First-principles data

| Formula | Space group | observed | Theory | Bulk modulus K [GPa] |
|---|---|---|---|---|
| NSnTi3 | No. 221 | - | r2SCAN meta-GGA | 151 |
| Nb3N2 | R-3c | - | r2SCAN+rVV10 | 293 |
| CaHf2O6Zn | No. 148 | - | r2SCAN meta-GGA | 151 |
| AlRh4Ti | No. 139 | - | r2SCAN meta-GGA | 237 |
| Cu2GaAlO4 | P2/m | - | r2SCAN meta-GGA | 182 |
| CLuSiTc2 | No. 71 | - | r2SCAN meta-GGA | 186 |
| B2Fe3Mn2 | No. 141 | - | r2SCAN meta-GGA | 187 |
| Zr18Mo8B3 | C2/m | - | r2SCAN meta-GGA | 136 |
| BeCo3Re2Ti4 | No. 123 | - | r2SCAN meta-GGA | 187 |
| N3SiTi4 | No. 194 | - | r2SCAN meta-GGA | 232 |
| C5GaHf4Mo2 | No. 194 | - | r2SCAN meta-GGA | 233 |
| AlO2Pd | No. 166 | - | r2SCAN meta-GGA | 207 |
| Cd16O3S13 | P-4m2 | - | r2SCAN+rVV10 | 70 |
| D011 nickel trialuminide | - | - | DFT (PBEsol) | 122 |
| Be2Ni4Zn | No. 107 | - | r2SCAN meta-GGA | 193 |
| B4Hf2Hg3Ti | No. 164 | - | DFT (PBEsol) | 148 |
| C2Te3Y5 | No. 194 | - | r2SCAN+rVV10 | 87 |
| Co3CuSi8 | No. 221 | - | r2SCAN meta-GGA | 181 |
| Ge4Rh6Y | No. 187 | - | r2SCAN meta-GGA | 197 |
| C6Li | No. 191 | - | r2SCAN meta-GGA | 161 |
| C5Ta6 | No. 151 | - | r2SCAN meta-GGA | 283 |
| KLaO2 | R-3m | - | r2SCAN meta-GGA | 71 |
| TaW3 | No. 71 | - | r2SCAN meta-GGA | 290 |
| orthorhombic lanthanum gallate | - | bulk modulus = 165 GPa (second-order Birch-Murnaghan fit to published V-P data) | r2SCAN meta-GGA | 180 |
| MoNiP | No. 189 | - | r2SCAN meta-GGA | 256 |
| In2N4SnZn | No. 31 | - | r2SCAN meta-GGA | 145 |
| tellurium trioxide (TeO3) | No. 63 | - | r2SCAN+rVV10 | 120 |
| TaW4 | C2/m | - | r2SCAN meta-GGA | 296 |
| infinite-layer CuO2Sr | - | - | r2SCAN meta-GGA | 124 |
| B10C6Sc5Ti6 | No. 164 | - | r2SCAN+rVV10 | 221 |
| MgN3Ta4 | No. 2 | - | r2SCAN meta-GGA | 247 |
| GaNNb2 | No. 194 | - | r2SCAN meta-GGA | 212 |